First-principles data

Ge$_2$SnN$_4$ (space group R3m, no. 160) was studied in PBEsol, where its lowest optical phonon at the zone centre (negative if imaginary) equals 122.8 cm⁻¹. CdIn2GeO6 (space group R3) was studied in rMS-RPBEl, where its formation energy equals -1.31 eV/atom. Within r2SCAN+D3(BJ), antifluorite dilithium telluride (biaxial ε$_∥$ = -1.5%, (001) plane) is found to have an energy relative to the unstrained cell of 1.816 meV/atom and a mean in-plane stress, positive in tension of -0.885 GPa. Ni2Ge (space group P63/mmc) (+1% biaxial strain in the (11-20) plane, other dimensions held) was studied in PBEsol, where its density of states within about 0.2 eV of the Fermi level equals 0.624 states/eV per atom, its energy relative to the unstrained cell equals 3.040 meV/atom and its mean in-plane stress, positive in tension equals 4.017 GPa. Ga$_2$Al$_5$P$_4$As$_3$ (space group R3m, no. 160) (same cell size and shape as Ga$_2$Al$_5$P$_4$Sb$_3$) was studied in LDA, where its calculated smallest direct gap equals 0.640 eV. Within WC, ZrGa2-type TiAl$_2$ is found to have a density of states within about 0.2 eV of the Fermi level of 0.445 states/eV per atom. Within r2SCAN, Nb$_3$HfCN$_3$ (space group P4mm, no. 99) is found to have a volume of 11.1 Å³/atom. RbAuH$_2$ (rubidium gold hydride) (space group R$\bar{3}$m, no. 166) was studied in r2SCAN, where its formation energy equals -0.28 eV/atom. SrCaAuSb (strontium calcium gold antimonide) (space group F$\bar{4}$3m, no. 216) (uniaxial strain ε = +0.75% along [100]) was studied in r2SCAN, where its volume equals 28.5 Å³/atom. Sn$_2$PtS$_4$Se$_2$ (space group C2/m, no. 12) (biaxial ε$_∥$ = -1%, (100) plane) was studied in r2SCAN+D3(BJ), where its calculated band gap equals 0.82 eV. Ba2SiS2Se2 (space group P21/m) was studied in LDA (remark: doubtful: it includes the strain energy of another functional's geometry), where its formation energy equals -1.62 eV/atom. Within HSE06, Cu$_3$Ni$_3$Sn$_2$ intermetallic (space group Fmmm, no. 69) (remark: doubtful: the cell and its end members may not have kept one structure) is found to have an energy of mixing from Ni3Sn and Cu3Sn in the Pm-3m structure of -12.10 meV/atom. ordered W$_{0.5}$Mo$_{0.5}$Pt (space group P4/mmm, no. 123) was studied in r2SCAN, where its formation energy equals -0.22 eV/atom. Within LDA, Na$_3$TeF (space group Pm$\bar{3}$m, no. 221) (biaxial ε$_∥$ = -0.8%, (001) plane) (remark: without LO-TO splitting) is found to have a highest zone-center phonon of 277 cm-1. Within PET-OMat-S (machine-learned potential), Pb$_3$Sn$_2$SeTe$_4$ (space group I4mm, no. 107) (at 3 GPa) (remark: without LO-TO splitting) is found to have a highest zone-center phonon of 127 cm-1. Within DD-r2SCANH, SrTe (space group P63/mmc) (at 6 GPa) is found to have a calculated smallest direct gap of 3.072 eV. In the lab, SrTe (Fm-3m) at ambient pressure shows a smallest direct gap of 3.6 eV (optical spectroscopy).